CaTa2O6 (#147) was studied in HSE06, on the structure from r²SCAN, of the electrons alone, at long wavelengths, where its optical birefringence from the HSE06 hybrid functional equals 0.298 and its refractive index from the HSE06 hybrid functional equals 1.934.

Within HSE06, on the structure from r²SCAN+rVV10, of the electrons alone, at long wavelengths, CaGeTe2 (#166) is found to have an optical birefringence from the HSE06 hybrid functional of 0.453 and a refractive index from the HSE06 hybrid functional of 3.390.

Mo16S31 (#160) was studied in HSE06, on the structure from r²SCAN+rVV10, of the electrons alone, at long wavelengths, where its optical birefringence from the HSE06 hybrid functional equals 1.536 and its refractive index from the HSE06 hybrid functional equals 3.457.

RbErCdCl6 (#149) was studied in HSE06, on the structure from r²SCAN+rVV10, of the electrons alone, at long wavelengths, where its optical birefringence from the HSE06 hybrid functional equals 0.088 and its refractive index from the HSE06 hybrid functional equals 1.565.

molybdomenite (PbSeO3) was studied in HSE06, on the structure from r²SCAN+rVV10, of the electrons alone, at long wavelengths, where its optical birefringence from the HSE06 hybrid functional equals 0.110 and its refractive index from the HSE06 hybrid functional equals 2.054. In experiments on it, the refractive index is 2.14 (mineral optics).

Within HSE06, on the structure from r²SCAN, of the electrons alone, at long wavelengths, AlSnF5 (#14) is found to have an optical birefringence from the HSE06 hybrid functional of 0.023 and a refractive index from the HSE06 hybrid functional of 1.581.

Within HSE06, on the structure from r²SCAN+rVV10, of the electrons alone, at long wavelengths, TlRuI3 (Pnma) is found to have an optical birefringence from the HSE06 hybrid functional of 0.229 and a refractive index from the HSE06 hybrid functional of 2.660.

Within HSE06, on the structure from r²SCAN, of the electrons alone, at long wavelengths, Ba2Gd2O5 (#99) is found to have an optical birefringence from the HSE06 hybrid functional of 0.025 and a refractive index from the HSE06 hybrid functional of 1.926.

3R-MoSe2 was studied in HSE06, on the structure from r²SCAN+rVV10, of the electrons alone, at long wavelengths, where its optical birefringence from the HSE06 hybrid functional equals 1.407 and its refractive index from the HSE06 hybrid functional equals 3.555. In the lab, MoSe2 (2H, P63/mmc) shows a refractive index of 4.83 (at 750 nm, Kramers-Kronig reflectivity). In the lab, MoSe2 (layered, uniaxial, P63/mmc) shows a size of the birefringence of 1.44 (at 1550 nm, optically negative, spectroscopic ellipsometry).

Within HSE06, on the structure from r²SCAN+rVV10, of the electrons alone, at long wavelengths, IrPS (#198) is found to have an optical birefringence from the HSE06 hybrid functional of 0.000 and a refractive index from the HSE06 hybrid functional of 3.445.

Within HSE06, on the structure from r²SCAN+rVV10, of the electrons alone, at long wavelengths, 2H-GaSb is found to have an optical birefringence from the HSE06 hybrid functional of 0.094 and a refractive index from the HSE06 hybrid functional of 3.591. Experiment gives GaSb (F-43m) a refractive index of 3.8 (at 2200 nm).

Ba2Zn2ClF7 (#11) was studied in HSE06, on the structure from r²SCAN, of the electrons alone, at long wavelengths, where its optical birefringence from the HSE06 hybrid functional equals 0.035 and its refractive index from the HSE06 hybrid functional equals 1.577.